vdW-DF3-opt1 gives Mg5HgS2Se2Te2 (space group P1) (remark: doubtful) a hole mass (harmonic mean over directions) of 0.717 m_e.
r²SCAN+D3(BJ) gives γ′-GaSe (space group R-3m) a lowest optical phonon at the zone centre (negative if imaginary) of 60.28 cm⁻¹, a mean lattice thermal conductivity at 300 K of 15.48 W/(m K), a lattice thermal conductivity across the c axis at 300 K of 22.30 W/(m K) and a mean lattice thermal conductivity at 300 K with a single isotope of each element of 16.14 W/(m K). In the lab, GaSe (phase not stated) shows a thermal conductivity of 9 W/(m K) (in the basal plane).
r²SCAN+D3(BJ) gives ZrTiSe4 (space group #10) (-3% uniaxial deformation along [010]) a volume of 23 Å³/atom. As measured, unstrained ZrTiSe4 (P2/m) has a volume of 23.13 Å³/atom (diffraction).
LDA gives PbGe2Te3 (space group #8) (biaxially strained by -2% in the (001) plane) a volume of 27 Å³/atom.
PBEsol predicts that TaPd2 (space group #63) has a transverse speed of sound in a polycrystal of 2.056 km/s and an elastic Debye temperature of 277.1 K.
HSE06 predicts that CsIF (space group I4/mmm) has a density of 4.390 g/cm³, a mean distance to the nearest neighbour of 2.718 Å, a lattice constant a of 4.449 Å, a lattice constant c of 21.32 Å and a mean distance from the I site to its 2 nearest neighbours of 2.668 Å.
PBEsol predicts that In2TeS (space group Pmn21) (remark: doubtful: it relaxed to a cell whose proportions differ from the given one's by over 8%) has a calculated smallest direct gap of 1.011 eV.
revPBE0 predicts that wurtzite HgS has a calculated band gap of 1.2 eV. When HgS (α (trigonal)) is measured, the band gap is 2.0 eV.
TM gives HfGa2Al (space group #139) a formation energy of -0.4 eV/atom.
HSE06 gives SrYScTe4 (space group #10) a calculated band gap of 1.3 eV.
r²SCAN gives RbLiTeCl6 (space group #149) a static dielectric constant of 9.
r²SCAN predicts that V2CGe (space group #12) has a volume of 12 Å³/atom.
LAK predicts that ScIn2N3 (space group #156) (remark: doubtful) has a hole mass (harmonic mean over directions) of 0.771 m_e.
r²SCAN gives CdMgSSe (space group #115) a static dielectric constant of 8.
MACE-MPA-0 (machine-learned potential) predicts that Ca3Ag2Ga (space group #123) has a bulk modulus of 33 GPa.
LDA (VWN) predicts that ZrPtGe (space group #216) has a calculated smallest direct gap of 1.730 eV.
HSEsol gives Ag10PtAu (space group #69) (biaxially strained by +1.5% in the (100) plane) a density of states within about 0.4 eV of the Fermi level of 0.233 states/eV per atom, an energy relative to the unstrained cell of 4.530 meV/atom and a mean in-plane stress, positive in tension of 2.900 GPa.
MACE-MPA-0 (machine-learned potential) predicts that LuScTi4Co6 (space group #139) (pressure: 7.5 GPa) has a volume of 14 Å³/atom.
r²SCAN gives La2Mn2O3Te2 (space group #139) (biaxially strained by -0.8% in the (100) plane) a volume of 20 Å³/atom.
PBEsol+DMFT predicts that delta1-MoN has a largest lasting moment of a d shell in the paramagnet of 0.079 μB, a largest instantaneous moment of a d shell of 1.696 μB and a mass enhancement of the quasiparticles of 1.111.
HLE17 gives TeS2 (space group #5) (pressure: 4 GPa) a calculated band gap of 1.1 eV.
r²SCAN+rVV10 gives Ti2Au4Ni2B (space group #139) a magnetic moment of 0.4 μB/atom.
PBEsol predicts that Ga2AlAs3 (space group I-4m2) (-1% biaxial strain in the (001) plane) has a calculated band gap of 0.9 eV.
HSE06 gives NaGaAs (space group C2/m) (-3% biaxial strain in the (001) plane, other dimensions held) (remark: without LO-TO splitting) a highest zone-center phonon of 286 cm-1.